Task: estimate the HSE06@PBE result for dolomite (MgCaC₂O₆) (9 GPa).
Answer: theoretical band gap 7.35 eV

In the lab, NbN (hexagonal epsilon-NbN, P63/mmc) shows a Poisson's ratio of 0.272 (ceramic, 300 K, ultrasonic interferometry), a longitudinal speed of sound of 8.77 km/s (ceramic, 300 K, ultrasonic interferometry), a transverse speed of sound of 4.91 km/s (ceramic, 300 K, ultrasonic interferometry) and a Debye temperature of 738 K (ceramic, 300 K, from elastic constants, ultrasonic interferometry).
Task: estimate the PET-OMAD-S (machine-learned potential) result for NbN (space group I4₁md).
Answer: elastic constant C44 167.9 GPa, Poisson's ratio (Hill average) 0.241, longitudinal speed of sound in a polycrystal 8.057 km/s, transverse speed of sound in a polycrystal 4.706 km/s and elastic Debye temperature 705.7 K